GGA-PBEsol predicts that BaAuZn3 (I4mm) has a computed Eg of 0.00 eV. As measured, unstrained NiZr2 (I4/mcm) has a band gap of 0 eV (a metal, no gap). GGA-PBEsol predicts that CuAl2-type NiZr2 (+2.25% uniaxial strain parallel to [110]) has a computed Eg of 0.00 eV. M06-SX predicts that ordered AlP0.8Sb0.2 (Imm2) (same cell size and shape as Ga5P4Sb) has a computed Eg of 1.14 eV. HSEsol predicts that ZrCuIn (F-43m) has a computed Eg of 0.00 eV. HISS gives NbMo2Al9 (Fmmm) a computed Eg of 0.00 eV. In the lab, unstrained LaScO3 (Pnma) shows a band gap of 6.0 eV (onset of optical conductivity). HSE gives perovskite lanthanum scandate ((001)-plane biaxial strain: +1.6%, cell clamped out of plane) a computed Eg of 5.83 eV. HISS gives AgCuIn (Cc) a computed Eg of 0.00 eV. HSE gives ordered MgSe0.5Te0.5 (I-42d) a computed Eg of 3.22 eV. r2SCAN-L gives Ca4Cu (Pm-3m) a computed Eg of 0.00 eV. DD-RSH-CAM predicts that CoIO6Sr (P312) has a computed Eg of 6.89 eV. In the lab, unstrained CuAlS2 (chalcopyrite, I-42d) shows a band gap of 3.5 eV. r²SCAN predicts that chalcopyrite copper aluminum disulfide (I-42d) (ε_biax = +1.5% in the (110) plane) has a computed Eg of 2.18 eV. HSE predicts that AlCuNiTi (F-43m) (ε_biax = -0.5% in the (001) plane) has a computed Eg of 0.00 eV. DD-r2SCANH gives CuF2K (R-3m) a computed Eg of 6.37 eV. OFR2 predicts that F6WY (Fm-3m) has a computed Eg of 0.00 eV. HSE predicts that Rh3Zn (P63/mmc) has a computed Eg of 0.00 eV. ωB97X gives KCdClBr2 (P21/m) (on the lattice of RbCdClBr2) a computed Eg of 8.67 eV. N12-SX predicts that BaBiK (F-43m) has a computed Eg of 1.23 eV. HSE predicts that Ag2RuSc2 (I4/mmm) has a computed Eg of 0.00 eV. HSE gives PRb3Se4 (I-43m) a computed Eg of 2.94 eV. HSE gives GaAlInB2N5 (Cm) (-0.8% biaxial strain in the (001) plane) a computed Eg of 3.20 eV. HSE gives AuCu2La3Mg3Zn3 (Imm2) a computed Eg of 0.00 eV. rVV10 gives Hf2S3Se5Te2 (P1) a computed Eg of 0.65 eV. GW (G0W0 from PBEsol) gives Zn3STe2 (P63mc) a computed Eg of 1.19 eV. HSE gives Al5AsPSb3 (R3m) a computed Eg of 1.04 eV.